DFT results

With DFT (PBEsol), we obtain for the (11-20) surface of MgHgZnTe3 in P3m1 (11.2 Å film) a computed band gap of 1.25 eV.

With PBE0@PBE, we obtain for the (010) surface of GaAlN2 in Pmc21 (16.3 Å film) a computed band gap of 4.39 eV.

In experiments on bulk MoN (P63mc), the band gap is 0 eV (a metal, no gap). Calculations on a WC-type molybdenum mononitride(112̄0) slab (5.7 Å film) with DFT (r2SCAN) yield a computed band gap of 0.00 eV.

Measurements on bulk ZrN (Fm-3m) find a band gap of 0 eV (a metal, no gap). Calculations on the (101̄0) surface of hexagonal zirconium nitride (ZrN) in P6₃/mmc (11.1 Å film) with WC yield a computed band gap of 0.00 eV.

Calculations on PbFCl-type yttrium oxychloride with PBE0@PBE yield a computed band gap of 7.46 eV.

Measurements on SnSe2 (P-3m1) find a band gap of 1.0 eV (n-type). With HSEsol, we obtain for an isolated sheet of CdI2-type tin diselenide (1 layer) a computed band gap of 1.37 eV.

Experiment gives ZnS0.5Te0.5 (alloy) a band gap of 2.36 eV. With PBE0@PBE, we obtain for rhombohedral ordered ZnS₀.₅Te₀.₅ in R3m a computed band gap of 1.90 eV.

With DFT-LDA, we obtain for an isolated sheet of CdI2-type magnesium iodide (3 layers) a computed band gap of 3.49 eV.

Calculations on a trigonal WSiGe(0001) slab in P3₂12 (11.1 Å film) with hybrid DFT (HSE06) yield a computed band gap of 0.00 eV.

Experiment gives Si0.5Ge0.5 (alloy, amorphous) an optical gap of 1.43 eV (film, hydrogenated a-Si,Ge:H, about 50 at.% Ge, magnetron sputtered, Tauc plot). With vdW-DF-cx, we obtain for a zinc blende Si₀.₅Ge₀.₅(110) slab (9.8 Å film, hydrogen-capped) a computed band gap of 1.17 eV.

As measured, bulk AlN (P63mc) has a band gap of 6.0 eV (direct). Calculations on the (10-10) surface of wurtzite AlN in P63mc (8.1 Å film) with HSE06@PBE yield a computed band gap of 3.79 eV.

Calculations on a tetragonal YSc₂InN₄(100) slab in I4/mmm (7.0 Å film) with HSEsol yield a computed band gap of 1.93 eV.

Calculations on a CuPt-ordered Al₀.₅Ga₀.₅As(112̄0) slab (8.1 Å film) with HSE06@PBE yield a computed band gap of 1.74 eV.

With r²SCAN+D3(BJ), we obtain for trigonal Pb₃SnGe₂P₆ in P31m a computed band gap of 0.60 eV.

With HSEsol, we obtain for Ga2Al3P2As3 in Imm2 a computed band gap of 2.01 eV.

With hybrid DFT (HSE06), we obtain for GeCSi2O8 in P3 a computed band gap of 6.05 eV.

With HSE03, we obtain for an isolated sheet of rhombohedral GeSb₂Se₄ in R3m (1 layer) a computed band gap of 0.22 eV.

Calculations on a (101)-oriented film of CaCo₂As₂ (about 11 Å thick (on the ordered crystal's own axes), with Sb for the outermost As) with DFT (r2SCAN) yield a computed band gap of 0.00 eV.

With DFT (PBEsol), we obtain for an orthorhombic NbPt₂(001) slab in Immm (4.2 Å film) a computed band gap of 0.00 eV.

Measurements on bulk ZrO2 (monoclinic, P21/c) find a band gap of 5.83 eV (direct). With HSE06@PBE, we obtain for the (001) surface of baddeleyite (zirconium dioxide) (7.8 Å film) a computed band gap of 5.82 eV.

With PBEsol+D3(BJ), we obtain for antifluorite sodium oxide a computed band gap of 2.16 eV.

Calculations on tetragonal Ga₃P₂As in I4̄m2 with HSE06@PBE yield a computed band gap of 2.10 eV.

With HSEsol, we obtain for the (11-20) surface of In2GaAs3 in P3m1 (6.3 Å film) a computed band gap of 0.87 eV.

Experiment gives bulk GaSb (zinc blende, F-43m) a band gap of 0.72 eV (300 K, optical absorption). Calculations on a zinc blende gallium antimonide(110) slab in F4̄3m (4.3 Å film) with PBE0@PBE yield a computed band gap of 2.19 eV.

Calculations on a monoclinic In₃NPAs(010) slab in Cm (4.0 Å film) with DFT (r2SCAN) yield a computed band gap of 1.88 eV.

Experiment gives bulk Co (A1, Fm-3m) a band gap of 0 eV (metallic, no gap). Calculations on the (001) surface of cubic cobalt (Co) in Fm3̄m (3.5 Å film) with RPBE yield a computed band gap of 0.00 eV.

Experimentally, bulk ZnO (P63mc) has a band gap of 3.25 eV (direct). Calculations on a wurtzite zinc oxide(101̄0) slab (11.4 Å film) with HSE06@PBE yield a computed band gap of 2.50 eV.

Experimentally, W0.5Mo0.5S2 (alloy, P63/mmc) has a band gap of 2.2 eV (1 layer, 300 K, scanning tunnelling spectroscopy). With HSE06@PBE, we obtain for an isolated sheet of orthorhombic ordered W₀.₅Mo₀.₅S₂ in Pmma (2 layers) a computed band gap of 1.77 eV.

With HSE06@PBE, we obtain for Ge2Sb4Se3Te5 in Cm a computed band gap of 0.65 eV.

In the lab, bulk HgTe (F-43m) shows a band gap of 0.0 eV (300 K). Calculations on the (110) surface of cubic mercury telluride (HgTe) in F4̄3m (6.9 Å film) with hybrid DFT (HSE06) yield a computed band gap of 1.42 eV.

With DFT (PBEsol), we obtain for an orthorhombic Cs₄PF(100) slab in Pmn2₁ (5.7 Å film) a computed band gap of 0.00 eV.

With GW (G0W0 from LDA), we obtain for rhombohedral cesium germanium trichloride in R3m a computed band gap of 3.54 eV.